Simulation summary

Calculations on La2HfN3 [C2/c] with r2SCAN yield a largest local moment of 0.06 Bohr magnetons, a spontaneous magnetization of 0.00 T and an absolute DOS spin polarization at E_F of 0.00 %.

Calculations on La3Cu28TiO48 [#1] with r²SCAN+U yield a largest local moment of 0.86 Bohr magnetons and a spontaneous magnetization of 0.02 T.

Measurements on FeVO4 (P-1) find an ordered moment of 4.51 μB (for Fe, the largest of three sites, along the ellipse's major axis, at 2 K, by neutron diffraction). Calculations on ferric vanadate-II with r2SCAN yield a largest local moment of 3.86 Bohr magnetons, a spontaneous magnetization of 0.00 T and an E(lowest non-FM order) − E(FM) of -46 meV per magnetic atom.

Calculations on Fe5Ir4 [#166] with r2SCAN yield a largest local moment of 3.05 Bohr magnetons, a spontaneous magnetization of 0.32 T, an absolute DOS spin polarization at E_F of 24 % and an E(lowest non-FM order) − E(FM) of -139 meV per magnetic atom.

Calculations on Mg2V3O8 [P63mc] with r²SCAN+U (remark: the magnetic order is undecided) yield a largest local moment of 0.81 Bohr magnetons, a spontaneous magnetization of 0.26 T and an E(lowest non-FM order) − E(FM) of 0.0 meV per magnetic atom.

With r2SCAN, we obtain for Sr3IrO6 [#14] a largest local moment of 1.19 Bohr magnetons, a spontaneous magnetization of 0.00 T and an E(lowest non-FM order) − E(FM) of -28 meV per magnetic atom.

Calculations on Nb3Co4B7 [#63] with r2SCAN (remark: the magnetic order is undecided) yield a largest local moment of 0.45 Bohr magnetons, a spontaneous magnetization of 0.12 T, an absolute DOS spin polarization at E_F of 6 % and an E(lowest non-FM order) − E(FM) of 0.0 meV per magnetic atom.

Calculations on CrZr31N32 [#221] with r2SCAN (remark: the magnetic order is undecided) yield a largest local moment of 2.39 Bohr magnetons, a spontaneous magnetization of 0.00 T and an absolute DOS spin polarization at E_F of 0.00 %.

With r²SCANh, we obtain for Ti7RuO16 [#71] a largest local moment of 1.15 Bohr magnetons, a spontaneous magnetization of 0.00 T and an E(lowest non-FM order) − E(FM) of -4 meV per magnetic atom.

With r²SCAN+U, we obtain for Y7Cu16NbO32 [#5] (remark: the magnetic order is undecided) a largest local moment of 0.63 Bohr magnetons, a spontaneous magnetization of 0.19 T and an E(lowest non-FM order) − E(FM) of 1 meV per magnetic atom.

With r2SCAN, we obtain for Y15WPt16P16 [#42] (remark: the magnetic order is undecided) a largest local moment of 0.86 Bohr magnetons, a spontaneous magnetization of 0.01 T, an absolute DOS spin polarization at E_F of 2 % and an E(lowest non-FM order) − E(FM) of 2 meV per magnetic atom.

Calculations on YZrCo6 [#160] with r2SCAN yield a largest local moment of 1.72 Bohr magnetons, a spontaneous magnetization of 0.80 T, an absolute DOS spin polarization at E_F of 56 % and an E(lowest non-FM order) − E(FM) of 24 meV per magnetic atom.

With r2SCAN, we obtain for VAl5 [#182] a largest local moment of 1.16 Bohr magnetons, a spontaneous magnetization of 0.00 T, an absolute DOS spin polarization at E_F of 0.00 % and an E(lowest non-FM order) − E(FM) of -5 meV per magnetic atom.

Calculations on Na3Fe5O9 [#15] with r²SCAN+U yield a largest local moment of 3.98 Bohr magnetons, a spontaneous magnetization of 0.00 T and an E(lowest non-FM order) − E(FM) of -247 meV per magnetic atom.

With PBEsol, we obtain for PbCuF4 [I4/mcm] a largest local moment of 0.68 Bohr magnetons, a spontaneous magnetization of 0.00 T and an E(lowest non-FM order) − E(FM) of -5 meV per magnetic atom.

Calculations on Mn2Pd5Au5 [#12] with r²SCAN+rVV10 yield a largest local moment of 4.24 Bohr magnetons, a spontaneous magnetization of 0.58 T, an absolute DOS spin polarization at E_F of 4 % and an E(lowest non-FM order) − E(FM) of 7 meV per magnetic atom.

Calculations on Mg3Ni3MnO8 [#12] with r²SCAN+U yield a largest local moment of 2.65 Bohr magnetons, a spontaneous magnetization of 0.08 T and an E(lowest non-FM order) − E(FM) of -64 meV per magnetic atom.

With r²SCAN+U, we obtain for Sr7Cu16ZnO24 [#8] a largest local moment of 0.59 Bohr magnetons and a spontaneous magnetization of 0.00 T.

With r2SCAN, we obtain for IrAg3 [#65] (remark: the magnetic order is undecided) a largest local moment of 0.49 Bohr magnetons, a spontaneous magnetization of 0.08 T, an absolute DOS spin polarization at E_F of 1 % and an E(lowest non-FM order) − E(FM) of 0.0 meV per magnetic atom.

With r2SCAN, we obtain for EuGaSn [#194] (remark: the magnetic order is undecided) a largest local moment of 6.92 Bohr magnetons, a spontaneous magnetization of 0.00 T, an absolute DOS spin polarization at E_F of 0.00 % and an E(lowest non-FM order) − E(FM) of -1 meV per magnetic atom.

Experimentally, CaCr2O4 (Pnma) has an ordered moment of 2.88 μB (for Cr, 1.5 K, neutron powder diffraction). Calculations on spinel calcium chromite with r²SCAN+U yield a largest local moment of 2.50 Bohr magnetons, a spontaneous magnetization of 0.85 T and an E(lowest non-FM order) − E(FM) of 2 meV per magnetic atom.

With r²SCAN+U, we obtain for Ba7W16AsO48 [#1] (remark: the magnetic order is undecided) a largest local moment of 0.46 Bohr magnetons, a spontaneous magnetization of 0.18 T and an E(lowest non-FM order) − E(FM) of 0.0 meV per magnetic atom.

Calculations on MnV2O5 [Cmcm] with r²SCAN+rVV10 yield a largest local moment of 3.96 Bohr magnetons, a spontaneous magnetization of 0.00 T and an E(lowest non-FM order) − E(FM) of -16 meV per magnetic atom.

Calculations on Fe7In(PO4)8 [P1] with r²SCAN+U (remark: the magnetic order is undecided) yield a largest local moment of 3.86 Bohr magnetons, a spontaneous magnetization of 0.08 T and an E(lowest non-FM order) − E(FM) of -14 meV per magnetic atom.

Calculations on HfNbO4 [#109] with r²SCAN+rVV10 yield a largest local moment of 0.45 Bohr magnetons, a spontaneous magnetization of 0.00 T and an E(lowest non-FM order) − E(FM) of -11 meV per magnetic atom.

Calculations on LaPdSn [#194] with r2SCAN yield a largest local moment of 0.11 Bohr magnetons, a spontaneous magnetization of 0.07 T, an absolute DOS spin polarization at E_F of 27 % and an E(lowest non-FM order) − E(FM) of 5 meV per magnetic atom.

Calculations on FeGa2O4 [Imma] with HSE06 yield a largest local moment of 3.44 Bohr magnetons, a spontaneous magnetization of 0.00 T and an E(lowest non-FM order) − E(FM) of -24 meV per magnetic atom.

Calculations on Cs15KTa8I48 [#216] with r²SCAN+rVV10 yield a largest local moment of 0.69 Bohr magnetons, a spontaneous magnetization of 0.03 T and an E(lowest non-FM order) − E(FM) of 3 meV per magnetic atom.

Calculations on Cs3Rb(O2)4 [#121] with r2SCAN (remark: the magnetic order is undecided) yield a largest local moment of 0.32 Bohr magnetons, a spontaneous magnetization of 0.00 T and an E(lowest non-FM order) − E(FM) of -1 meV per magnetic atom.

Calculations on MnIr8 [#139] with r2SCAN yield a largest local moment of 3.32 Bohr magnetons, a spontaneous magnetization of 0.11 T, an absolute DOS spin polarization at E_F of 5 % and an E(lowest non-FM order) − E(FM) of 187 meV per magnetic atom.

With r2SCAN, we obtain for KTi4S8 [#166] (remark: the magnetic order is undecided) a largest local moment of 0.14 Bohr magnetons, a spontaneous magnetization of 0.02 T and an absolute DOS spin polarization at E_F of 11 %.

With r²SCAN+rVV10, we obtain for Y6CN2 [#12] a largest local moment of 0.13 Bohr magnetons, a spontaneous magnetization of 0.00 T, an absolute DOS spin polarization at E_F of 0.00 % and an E(lowest non-FM order) − E(FM) of -31 meV per magnetic atom.